Computed values

| Formula | Space group | Functional | Result | experiment |
|---|---|---|---|---|
| Fe3Ge2O8 | Cmce | r2SCAN+U | average volume per atom 10.9 Å³ per atom | Fe3Ge2O8 (P21/c): volume 11.06 Å³/atom (diffraction) |
| calcium tin oxide | R-3 | r2SCAN | formation energy from the elements -2.49 eV/atom | - |
| defect chalcopyrite cadmium gallium telluride | I-4 | r2SCAN+rVV10 | magnetic moment 0.00 μB/atom | - |
| sodium cuprate(III) | Cmcm | r2SCAN+U | shear modulus μ 32 GPa; modulus of elasticity 84 GPa | - |
| Cu3Au-type TiIr3 | - | r2SCAN | ρ_calc 18.17 g/cm^3; energy above the lowest-energy combination of other phases -109 meV/atom; cohesive energy Ec 7.27 eV/atom; DOS at EF 0.67 per eV per atom | - |
| CaTiSiF2 | P3m1 | HSE06 | calculated direct gap Eg^dir 1.47 eV | - |
| Cs5Ta2Nb3O10F10 | Pc | r2SCAN | K0 57 GPa | - |
| CuNiVO4 | Cmcm | r2SCAN | formation energy from the elements -1.73 eV/atom | - |
| PbBiO2Cl | Pnma | r2SCAN+rVV10 | shear modulus μ 26 GPa; modulus of elasticity 69 GPa | - |
| palladium diselenide | Pa-3 | rev-vdW-DF2 | magnetic moment 0.00 μB/atom | - |
| zincblende gallium(III) arsenide | - | an optimally tuned hybrid with spin-orbit coupling | calculated energy band gap 1.26 eV | band gap 1.43 eV (bulk) |
| indium oxybromide | I4/m | r2SCAN+rVV10 | K0 58 GPa | - |